Simulation summary

| Compound | Space group | Case | Functional | Calculated band gap [eV] | lab value |
|---|---|---|---|---|---|
| Sr2HfSnO6 | C2/m | at 1.5 GPa | HSE06@PBE | 5.7 | - |
| Cd2SSe | P-4m2 | (001) plane strained biaxially by -1.5% | HSE06@PBE | 1.6 | - |
| HfTiO4 | Pc | - | mBJ | 4.2 | HfTiO4 (orthorhombic, Pbcn): optical gap 3.42 eV (nanostructure, nanocrystalline sputtered film, allowed indirect transition, optical transmission) |
| montroydite (HgO) | Pnma | [001]–[100] shear strain: +0.75% | HSE06@PBE | 2.2 | unstrained HgO (montroydite, Pnma): band gap 1.9 eV |
| In2Ga2AsSb3 | Imm2 | under 0.5 GPa | vdW-DF-cx | 0.0 | - |
| ScCu3Se3 | R-3 | - | WC | 0.7 | - |
| MgCdCl4 | - | atomically thin sheet, +1% in-plane uniaxial strain perpendicular to the shortest lattice vector | PBEsol | 4.2 | - |
| Ge7Sn | P3m1 | (0001) plane strained biaxially by -1.5% | HSE03 | 0.0 | Ge7Sn (alloy, Fd-3m): band gap 0.49 eV (film, 4 K, photoluminescence peak) |
| ZnC2S4 | P21/c | [001] axis strained uniaxially by -0.5% | LDA | 0.0 | - |
| cubic MgTi2O4 | - | (001) plane strained biaxially by -1% | HSEsol | 0.0 | - |
| cubic perovskite SrNbO3 | Pm-3m | [001] axis strained uniaxially by -1% | revTPSS | 0.0 | - |
| WMo2N3 | Cmc21 | under 10 GPa | r2SCAN | 0.0 | - |